crystal; space group; system; method; result; expt.
As2BiLa4Sb; P2/m, monoclinic; -1.2% [100] uniaxial strain; HSE; electronic density of states near the Fermi level (within about 0.2 eV) 0.067 states/eV per atom; -
Nb12O29; C2/m; +1.6% biaxial strain in the (100) plane, other dimensions held; r²SCAN; "electronic density of states near the Fermi level (within about 0.4 eV) 0.177 states/eV per atom; total energy per atom referenced to zero strain 8.922 meV/atom; mean biaxial stress (tension positive) 6.036 GPa"; -
LuSbO4; P21/c; -; r²SCAN; average volume per atom 12 Å^3/atom; -
AuBi2LaZn; P3m1, trigonal; -; HSE; average volume per atom 30 Å^3/atom; -
AlAuGeSe4; I-4, tetragonal; at the lattice parameters of AuAlSiSe4; r²SCAN; CBM effective mass 0.16 m_e; -
C5TaTi4; I4/m, tetragonal; 5 GPa; r²SCAN; electronic density of states near the Fermi level (within about 0.2 eV) 0.197 states/eV per atom; -
CsNa2Sb; Fm-3m, cubic; -; evGW0@r²SCAN; calculated energy gap 1.8 eV; -
AlCoCuMn; F-43m, cubic; -; OFR2; net spin moment 1.1 μ_B/atom; -
O8V3W; Cmmm, orthorhombic; +2% biaxial (001) strain at constant perpendicular cell length; GGA-PBEsol; "electronic density of states near the Fermi level (within about 0.4 eV) 0.500 states/eV per atom; spin polarisation of the electronic states near the Fermi level 58.54 %; largest on-site spin moment 1.418 Bohr magnetons; total energy per atom referenced to zero strain 12.87 meV/atom; mean biaxial stress (tension positive) 10.13 GPa"; -
Co2TaV; P2_1/m, monoclinic; at the lattice parameters of TaNbCo2; r²SCAN; "nearest-neighbor distance averaged over all atoms 2.480 Å; ⟨d_NN⟩ (V site, 7-fold coordination) 2.507 Å"; -
LiGaSe2; I-42d; -; HSE12; calculated energy gap 3.5 eV; band gap 3.4 eV (powder, optical band gap)
C18H22Al2O4Se2; P-1; at 2 GPa; PET-OMat-S+D3(BJ) (machine-learned potential); average volume per atom 9 Å^3/atom; C18H22Al2O4Se2 (P-1) at ambient pressure: volume 11.39 Å³/atom (163 K, diffraction)